DFT results

- Cd4Se5TeZn2 [P3m1, No. 156]: BEEF-vdW calculated band gap 0.0 eV
- AlHfTa [P63/mmc, No. 194], using the TiTaAl cell parameters: rVV10 calculated band gap 0.0 eV
- Co5RuW2 [Amm2, No. 38], under uniaxial strain of +3% in the [010] direction: r2SCAN+rVV10 calculated band gap 0.0 eV
- RhTi [Pmma, No. 51]: GGA-PBEsol calculated band gap 0.0 eV [observed: RhTi (phase not stated): band gap = 0 eV (a metal, no gap)]
- delafossite AgInO2 [R-3m], +2.4% shear strain between [11-20] and [0001]: HSE calculated band gap 1.6 eV [observed: AgInO2 (R-3m): optical gap = 2.1 eV (from a Tauc plot, at an unstated temperature, by diffuse reflectance, on a powder)]
- MgTe [P63/mmc, No. 194], at 4 GPa: HSE12 calculated band gap 1.6 eV [observed: MgTe (phase not stated) at ambient pressure: band gap = 3.6 eV]
- AlNb2Ru5 [Pmmm, No. 47]: SG4 calculated band gap 0.0 eV
- Pb4SSe2Te [P-4m2]: ωB97X calculated band gap 4.4 eV
- AuBi2F8 [C2/m, No. 12]: GGA-PBEsol calculated band gap 0.0 eV
- MgPbHg6Se8 [Pm], on the lattice of CdPbHg6Se8: HSE calculated band gap 0.7 eV
- MnMoNiPt [Pmmm, No. 47]: WC (remark: doubtful) calculated band gap 0.0 eV
- AgFO2Se [P21/m, No. 11]: HSE calculated band gap 4.1 eV
- bromoform (CHBr3) [P63, No. 173], at 1.5 GPa: HSE06+D3 calculated band gap 5.0 eV
- Ba2LaRuO6 [R-3]: HSE calculated band gap 2.2 eV
- C3In5N [P63mc, No. 186], biaxial ε_∥ = -0.75%, (10-10) plane: vdW-DF2 calculated band gap 0.0 eV
- open-framework Si (Si24), under uniaxial strain of +1.6% in the [001] direction: DFT-LDA calculated band gap 0.4 eV [observed: unstrained Si (Si24, Cmcm): band gap = 1.35 eV (quasi-direct)]
- ordered Ga0.8Al0.2As0.6Sb0.4 [Imm2, No. 44], biaxial ε_∥ = -0.75%, (100) plane: HSE calculated band gap 1.0 eV
- Sn2InTe4 [P2/m]: HISS calculated band gap 0.0 eV
- CdSe2Sn [P3m1, No. 156]: r²SCAN calculated band gap 0.5 eV
- BaO2Zn [P3121, No. 152], under uniaxial strain of +2% in the [0001] direction: DFT-LDA calculated band gap 2.2 eV
- Fe3Ge [Fm-3m, No. 225], biaxial ε_∥ = +1%, (110) plane: PBEsol+DMFT calculated band gap 0.0 eV
- Mg4CdZnS6 [P2/m]: DD-RSH-CAM calculated band gap 3.0 eV
- CdIrLi2 [I4/mmm, No. 139]: AM05 calculated band gap 0.0 eV
- In3O6Sb [P21/m, No. 11]: HSE calculated band gap 1.9 eV
- Br6Li2Re [P-31m, No. 162]: r2SCAN+rVV10 (remark: not the ground state) calculated band gap 1.6 eV
- B2O4Pb [Cccm, No. 66]: WC calculated band gap 2.5 eV
- LaAg2InO2Se2 [P4mm]: PBE0 calculated band gap 0.7 eV
- SnZnS2 [P3m1]: B1WC (remark: doubtful) calculated band gap 0.7 eV
- CuLuO2 [R-3m, No. 166]: HSE calculated band gap 3.9 eV
- CSe2 [Pnma]: B3LYP calculated band gap 3.1 eV
- MgZnSn [P63/mmc]: HSE calculated band gap 0.0 eV
- IrNTe [P21/c, No. 14]: RS-DDH calculated band gap 1.1 eV